Computed values

PBEsol+Gutzwiller gives orthorhombic LiV2N3 (space group Cmcm, orthorhombic) (bands: pbesol) a mass enhancement in the Gutzwiller approximation of 1.10, a T-linear electronic heat capacity coefficient per formula unit within the Gutzwiller approximation (GA) of 9.9 mJ/(mol K²) and a single-axis root-mean-square local moment of the most magnetic atom in the Gutzwiller approximation of 1.61 μ_B.
DFT-r2SCAN predicts that tetragonal Cu2BeSnTe4 (space group I-42m, tetragonal) has a total magnetic moment per atom of 0.00 μB/atom.
DFT-r2SCAN gives trigonal Ti6O2N (space group P-31m, trigonal) a total magnetic moment per atom of 0.00 μB/atom.
DFT-HSE06 predicts that T2-MgAl2C2 has a calculated smallest direct gap of 3.84 eV.
DFT-HSE06 predicts that rhombohedral Mg4HgSe5 (space group R3m, rhombohedral) has a calculated band-gap energy of 1.68 eV.
DFT-r2SCAN predicts that monoclinic V2Cr2C3 (101) (space group C2/m, monoclinic) has a work function Φ of 4.25 eV.
r2SCAN+DMFT at 600 K, paramagnetic gives BaSrFe4O8 (space group P-31m) (double counting: following, kelvin: 600) an energy gap from paramagnetic DMFT of 3.6 eV, a largest screened local moment along one axis from paramagnetic DMFT of 4.61 μ_B and a largest DMFT instantaneous local moment m_inst along the spin quantisation axis of 4.65 μ_B.
DFT-r2SCAN predicts that rhombohedral ZnHfO3 (space group R-3c, rhombohedral) has a total magnetic moment per atom of 0.00 μB/atom.
DFT-r2SCAN predicts that B2 CoGa (space group Pm-3m, cubic) has an average volume per atom of 11.6 Å³/atom. When it is measured, the volume is 11.98 Å³/atom (diffraction).
DFT-r2SCAN gives tetragonal LaMnB (001) (space group P4/nmm, tetragonal) a specific surface energy of 0.50 J m-2.
DFT-r2SCAN gives Cd5TeSe4 (space group I-4m2) a calculated band-gap energy of 0.89 eV. In the lab, CdSe0.8Te0.2 (alloy, P63mc) shows a band gap of 1.56 eV (film, optical absorption).
the RPA on the bulk modulus (on r2SCAN's orbitals) gives hexagonal Re2C (space group P6_3/mmc, hexagonal) a RPA bulk modulus of 403 GPa. Experiment gives it a bulk modulus of 405 GPa (powder XRD under compression).